{"formula": "spinel dimagnesium silicate", "experimental value": "highest zone-centre phonon = 834 cm⁻¹ (Raman)", "xc": "r²SCAN", "remark": "without LO-TO splitting", "highest optical phonon frequency at Γ [cm⁻¹]": 833}
{"formula": "SrLaGa3O7", "sg": "Cmm2", "xc": "r²SCAN", "remark": "without LO-TO splitting", "highest optical phonon frequency at Γ [cm⁻¹]": 810}
{"formula": "Cu2HgSiTe2S2", "sg": "C2", "xc": "r²SCAN", "remark": "without LO-TO splitting", "highest optical phonon frequency at Γ [cm⁻¹]": 467}
{"formula": "Ag3SnP7", "sg": "P21/m", "xc": "r²SCAN", "remark": "without LO-TO splitting", "highest optical phonon frequency at Γ [cm⁻¹]": 467}
{"formula": "Fe2Pt2O7", "sg": "Fd-3m", "xc": "r2SCAN+U", "remark": "without LO-TO splitting", "highest optical phonon frequency at Γ [cm⁻¹]": 777}
{"formula": "La5O2NS4", "sg": "C2/m", "xc": "r²SCAN", "remark": "without LO-TO splitting", "highest optical phonon frequency at Γ [cm⁻¹]": 514}
{"formula": "Ba3In2As4", "sg": "C2/c", "xc": "r2SCAN+rVV10", "remark": "without LO-TO splitting", "highest optical phonon frequency at Γ [cm⁻¹]": 212}
{"formula": "NH4VO3", "sg": "Pbcm", "xc": "r2SCAN+rVV10", "remark": "has imaginary modes; without LO-TO splitting", "highest optical phonon frequency at Γ [cm⁻¹]": 3423}
{"formula": "CuGa(SO4)2", "sg": "C2/m", "xc": "r²SCAN", "remark": "without LO-TO splitting", "highest optical phonon frequency at Γ [cm⁻¹]": 1257}
{"formula": "RbUO3Cl", "sg": "P21/m", "xc": "r²SCAN", "remark": "without LO-TO splitting", "highest optical phonon frequency at Γ [cm⁻¹]": 840}
{"formula": "Hf2ZrNi4Bi4", "sg": "I-42m", "xc": "r²SCAN", "remark": "without LO-TO splitting", "highest optical phonon frequency at Γ [cm⁻¹]": 228}
{"formula": "vacancy-ordered double perovskite cesium tin(IV) bromide", "sg": "Fm-3m", "experimental value": "highest zone-centre phonon = 222 cm⁻¹ (298 K, nu3 (t1u) mode)", "xc": "r2SCAN+rVV10", "remark": "without LO-TO splitting", "highest optical phonon frequency at Γ [cm⁻¹]": 211}
{"formula": "Sr2ScCrAsO3", "sg": "P4/nmm", "xc": "r²SCAN", "remark": "has imaginary modes; without LO-TO splitting", "highest optical phonon frequency at Γ [cm⁻¹]": 654}
{"formula": "layered perovskite strontium pyroniobate", "sg": "Cmc21", "experimental value": "highest zone-centre phonon = 864.9 cm⁻¹ (300 K, Raman scattering)", "xc": "r²SCAN", "remark": "without LO-TO splitting", "highest optical phonon frequency at Γ [cm⁻¹]": 859}
{"formula": "Cd4Te3S", "sg": "Pmn21", "xc": "r2SCAN+rVV10", "remark": "without LO-TO splitting", "highest optical phonon frequency at Γ [cm⁻¹]": 265}
{"formula": "Zn2Co3O8", "sg": "P-1", "xc": "r2SCAN+U", "remark": "without LO-TO splitting", "highest optical phonon frequency at Γ [cm⁻¹]": 724}